Benchmark for Cs2Ti2S9 (R3)

### Volume
| source | value | notes |
|---|---|---|
| expt. | 26.77 Å³/atom | 153 K, diffraction |
| r²SCAN+rVV10 | 26.86 Å³/atom | calculated |